Simulation summary

According to DFT-r2SCAN, CGe$_{13}$Si$_{2}$ [No. 156] has a lattice constant a of 3.900 Å, a lattice parameter c of 25.64 Å, a density of 4.977 g/cm3, an average distance from each atom to its closest neighbor of 2.353 Å, a minimum first-shell distance around C of 2.012 Å and a longest center-to-vertex distance in the C coordination polyhedron of 2.012 Å.
At the DFT-r2SCAN level, MoP$_{2}$ (molybdenum diphosphide) [No. 12] (-2.4% uniaxial strain along [001]) shows a lattice constant a of 8.489 Å, a b-axis length of 3.192 Å, a lattice parameter c of 7.310 Å, a density of 6.027 g/cm3, an average distance from each atom to its closest neighbor of 2.383 Å and a minimum first-shell distance around Mo of 2.436 Å. Experimentally, MoP2 (C2/m) has c = 7.472 Å (X-ray diffraction, on the paper's own axes).
At the DFT-r2SCAN level, CaTiPb2O6 [P4mm] shows a lattice constant a of 3.905 Å, a lattice parameter c of 9.247 Å, a density of 7.045 g/cm3 and an average distance from each atom to its closest neighbor of 2.071 Å.
At the HSE06+D3 level, F$_{6}$H$_{8}$N$_{2}$Ti [No. 164] (at 3 GPa) shows a lattice constant a of 5.770 Å, a lattice parameter c of 4.564 Å, a density of 2.498 g/cm3, an average distance from each atom to its closest neighbor of 1.366 Å, a minimum first-shell distance around F of 1.863 Å and a longest center-to-vertex distance in the F coordination polyhedron of 2.291 Å. In experiments on F6H8N2Ti (P-3m1) at ambient pressure, a = 5.92, c = 4.702 Å (diffraction).
At the DFT-PBEsol level, Ag$_{6}$MnPt$_{2}$ [No. 71] (no spin) shows a lattice constant a of 4.075 Å, a b-axis length of 8.168 Å, a lattice parameter c of 8.436 Å, a density of 12.92 g/cm3 and an average distance from each atom to its closest neighbor of 2.667 Å.
According to DFT-PBEsol, Ni$_{2}$PuSi$_{2}$ [No. 139] has a lattice constant a of 3.873 Å, a lattice parameter c of 9.690 Å, a density of 9.540 g/cm3 and an average distance from each atom to its closest neighbor of 2.427 Å.
According to DFT-r2SCAN, MnNbO$_{3}$ [No. 167] (no spin) has a lattice constant a of 4.982 Å, a lattice parameter c of 15.74 Å, a density of 5.766 g/cm3 and an average distance from each atom to its closest neighbor of 1.870 Å.
According to r²SCAN+D3(BJ), TaSe2 [P-6m2] has a lattice constant a of 3.451 Å, a lattice parameter c of 25.69 Å, a density of 8.495 g/cm3, an average distance from each atom to its closest neighbor of 2.593 Å, a minimum first-shell distance around Se of 2.591 Å and a longest center-to-vertex distance in the Se coordination polyhedron of 2.595 Å. In the lab, TaSe2 (P-6m2) shows a = 3.436 Å (4Ha) and a density of 8.665 g/cm³ (4Ha).
At the DFT-HSE06 level, NaSSeY [No. 160] shows a lattice constant a of 4.041 Å, a lattice parameter c of 20.41 Å, a density of 3.847 g/cm3, an average distance from each atom to its closest neighbor of 2.830 Å, a minimum first-shell distance around S of 2.753 Å and a longest center-to-vertex distance in the S coordination polyhedron of 2.962 Å.
At the DFT-r2SCAN level, V4TiC5 [R-3m] shows a lattice constant a of 2.955 Å, a lattice parameter c of 36.19 Å, a density of 5.673 g/cm3, an average distance from each atom to its closest neighbor of 2.079 Å, a minimum first-shell distance around Ti of 2.130 Å and a longest center-to-vertex distance in the Ti coordination polyhedron of 2.130 Å.
At the DFT-r2SCAN level, CoScSi$_{2}$Ta [No. 12] (at 4 GPa) shows a lattice constant a of 9.436 Å, a b-axis length of 3.848 Å, a lattice parameter c of 9.037 Å, a density of 7.872 g/cm3, an average distance from each atom to its closest neighbor of 2.386 Å and a minimum first-shell distance around Co of 2.203 Å.
According to DFT-PBEsol, CuGeNi$_{6}$ [No. 187] (+2% uniaxial strain along [1-100]) has a lattice constant a of 5.032 Å, a lattice parameter c of 4.019 Å, a density of 9.334 g/cm3, an average distance from each atom to its closest neighbor of 2.452 Å, a minimum first-shell distance around Ge of 2.463 Å and a longest center-to-vertex distance in the Ge coordination polyhedron of 2.520 Å.
At the DFT-r2SCAN level, AgCuSnTe$_{3}$ [No. 11] (-1.6% uniaxial strain along [100]) shows a lattice constant a of 8.227 Å, a b-axis length of 4.354 Å, a lattice parameter c of 8.828 Å, a density of 7.072 g/cm3, an average distance from each atom to its closest neighbor of 2.807 Å and a minimum first-shell distance around Sn of 2.978 Å.
At the DFT-r2SCAN level, Au$_{4}$B [No. 166] (-2.4% biaxial strain in the (0001) plane) shows a lattice constant a of 5.923 Å, a density of 16.50 g/cm3, an average distance from each atom to its closest neighbor of 2.350 Å, a minimum first-shell distance around B of 2.210 Å, a longest center-to-vertex distance in the B coordination polyhedron of 2.233 Å and an out-of-plane strain normal to (0001) of 3.447 %.
According to DFT-r2SCAN, AuCuRu$_{4}$Sc$_{6}$ [No. 139] has a lattice constant a of 4.600 Å, a lattice parameter c of 19.28 Å, a density of 7.609 g/cm3, an average distance from each atom to its closest neighbor of 2.764 Å, a minimum first-shell distance around Cu of 2.881 Å and a longest center-to-vertex distance in the Cu coordination polyhedron of 3.253 Å.
At the r²SCAN+rVV10 level, CuSn3O4 [P4mm] (-1% biaxial strain in the (001) plane) shows a lattice constant a of 3.760 Å, a lattice parameter c of 18.15 Å, a density of 6.262 g/cm3, an average distance from each atom to its closest neighbor of 2.100 Å, a minimum first-shell distance around Cu of 1.915 Å and a longest center-to-vertex distance in the Cu coordination polyhedron of 1.926 Å.